formula & space group & system & functional & remark & result & measured \\
\hline
ordered Cd$_{0.5}$Zn$_{0.5}$Te(11-20) & #156 & 6.6 Å slab & PET-OMAD-S (machine-learned potential) & - & surface energy 0.24 J/m2 & - \\
orthorhombic PtSi & - & - & DFT-PBEsol & - & lattice constant a 5.584 Å; lattice constant b 3.607 Å; lattice constant c 5.912 Å & a = 5.61, b = 3.6, c = 5.95 Å (powder, X-ray diffraction, on the paper's own axes) \\
PbTaSeS & #157 & - & PET-OMat-S (machine-learned potential) & - & formation energy -0.76 eV/atom & - \\
ordered Mg$_{0.25}$Zn$_{0.75}$SiN$_2$ & #1 & - & optB88-vdW & - & electron effective mass 0.34 m_e & - \\
CsCl-type AlPt & - & - & DFT-PBEsol & - & formation energy -0.93 eV/atom & AlPt (P213): formation enthalpy -47.95 kcal/mol, or -1.04 eV/atom (298 K) \\
Mo$_3$NbTa$_4$C$_6$ & #6 & - & DFT (r2SCAN) & - & formation energy -0.46 eV/atom & - \\
SnSb$_2$Te$_4$ & - & freestanding sheet & PBE+D3 & - & ionization potential 4.78 eV & - \\
ordered Sn$_{0.5}$Si$_{0.25}$Ge$_{0.25}$O$_2$ & #71 & neutral O vacancy (next to 1 Ge, 1 Si and 1 Sn), 24-atom simulation cell, with respect to the elemental phases & DFT-PBEsol & - & formation energy 3.89 eV & - \\
GaBa$_3$N$_3$ & - & (0001) slab, ~8 Å thick, indexed on the ordered crystal's axes & PW91 & - & electron affinity 2.29 eV & - \\
AlInScN$_3$(11-20) & #156 & 4.7 Å slab & revPBE & - & calculated band gap 0.00 eV & - \\
CrB(001) & #63 & 4.3 Å slab & DFT (LDA) & - & magnetic moment 0.34 μB/atom & - \\
ordered In$_{0.5}$Al$_{0.5}$P$_{0.5}$Sb$_{0.5}$ & #115 & Si substitutional on P (next to 4 Al), 1 in every 8 substituted & SevenNet-0 (machine-learned potential) & - & substitution energy 1.36 eV & - \\
TiNbW2Al12 & Fmmm & Ga substituting for Al (next to 8 Al, 1 Nb, 1 Ti and 2 W), 1 in 24 & r2SCAN+SOC & doubtful: it includes the strain energy of another functional's geometry & substitution energy 0.24 eV & - \\
In$_2$NP(11-20) & #156 & 7.6 Å slab & DFT-PBEsol & - & ionization potential 5.25 eV & - \\
RuOs & C2/m & - & PET-MAD-S 1.6 (machine-learned potential) & - & volume 13.8 Å³/atom & - \\
Zn$_2$K$_2$O$_3$ & #14 & - & DFT-PBEsol & - & formation energy -1.43 eV/atom & - \\